CaFe2O4-type BaLa$_{2}$O$_{4}$, ion: Cu, by: interstitial, directions: 1 by HSE06 (on a learned potential's structures, which DFT didn't relax again where its forces were small, with any size correction from that potential's own relaxations, and in HSE06's lattice) => HSE06 migration barrier of interstitial Cu along the lowest-energy path 1.152 eV
BaO$_{4}$Sr (space group C2/m) by r2SCAN0 => volume per atom 15.2 Å³/atom
hcp Sc (space group P63/mmc), no spin by DFT-r2SCAN => volume per atom 24.9 Å³/atom; vs lab value: Sc (P63/mmc): volume = 25.00 Å³/atom (diffraction)
Cu$_{4}$P$_{10}$Sn (space group R3m) by r2SCAN+rVV10 => density 4.24 g cm⁻³, energy relative to competing phases -19 meV per atom, cohesive energy 3.87 eV per atom